Calculated properties

Fe2Se3 [Pmmn] / HSE06 / calculated E$_g$ (direct) 1.87 eV
triclinic B$_4$F$_{13}$Li [P1] / HSE06 / calculated E$_g$ (direct) 11.39 eV
cubic IrLiSnZr [F$\bar{4}$3m] / HSE06 / calculated E$_g$ (direct) 2.63 eV
Hg3C2H2 [I213] / HSE06+D3 / calculated E$_g$ (direct) 3.91 eV / ρ 3.42 g cm⁻³ / energy above the lowest-energy combination of other phases 782 meV/atom
AgP3 [I-42d] / HSE06 / calculated E$_g$ (direct) 1.19 eV
PbSbF5 [Amm2] / PBE0 / calculated E$_g$ (direct) 6.70 eV / ρ 6.04 g cm⁻³ / energy above the lowest-energy combination of other phases 20 meV/atom
trigonal Cl$_6$Mg$_2$Ra [P$\bar{3}$1m] / HSE06 / calculated E$_g$ (direct) 6.75 eV
monoclinic BrIZr [P2$_1$/m], NSP calculation / HSEsol / calculated E$_g$ (direct) 0.75 eV / ρ 5.60 g cm⁻³
monoclinic Br$_6$InLi$_2$Sc [C2/m] / HSE06 / calculated E$_g$ (direct) 2.24 eV
monoclinic NaRb$_2$S$_4$Ta [C2] / HSE06 / calculated E$_g$ (direct) 3.87 eV
Na2CdCl4 [Cmmm] / r²SCAN+rVV10 / calculated E$_g$ (direct) 4.59 eV
monoclinic GaKO$_4$Ru [C2] / PBE / calculated E$_g$ (direct) 0.34 eV
trigonal AlBaHSn [P3m1] / HSE06 / calculated E$_g$ (direct) 1.62 eV / ρ 4.85 g cm⁻³
orthorhombic AgITe$_3$ [Pma2] / HSE06 / calculated E$_g$ (direct) 1.48 eV
Rb2PtAs2 [Cmcm] / HSE06 / calculated E$_g$ (direct) 1.28 eV
tetragonal K$_3$Cr(O$_2$)$_4$ (potassium peroxochromate) [I$\bar{4}$2m] / r2SCAN / calculated E$_g$ (direct) 2.53 eV
tetragonal CsIn$_2$Te$_4$Tl [I422] / HSE06 / calculated E$_g$ (direct) 2.28 eV
tetragonal CdKSb [P4/nmm] / HSEsol / calculated E$_g$ (direct) 0.32 eV / ρ 4.87 g cm⁻³ / energy above the lowest-energy combination of other phases -86 meV/atom
hexagonal As$_2$AuK$_5$ [P6$_3$/mmc] / PBE / calculated E$_g$ (direct) 0.38 eV
FeOCl-type zirconium nitride iodide / HSE06 / calculated E$_g$ (direct) 2.16 eV / calculated electronic band gap E$_g$ with SOC included 2.00 eV
orthorhombic K$_2$S$_3$Ti [Cmcm] / HSEsol / calculated E$_g$ (direct) 2.02 eV / ρ 2.38 g cm⁻³ / energy above the lowest-energy combination of other phases -33 meV/atom
hexagonal ZnWO$_4$ (zinc tungstate) [P6$_3$mc] / PBE / calculated E$_g$ (direct) 5.06 eV
tetragonal Bi$_2$Br$_3$CuO$_2$ [P$\bar{4}$2m] / HSE06 / calculated E$_g$ (direct) 1.84 eV / calculated electronic band gap E$_g$ with SOC included 1.12 eV
rhombohedral chromium sesquisulfide [R$\bar{3}$] / r2SCAN / calculated E$_g$ (direct) 0.87 eV [measured: band gap = 0.98 eV (powder, UV-Vis absorption)]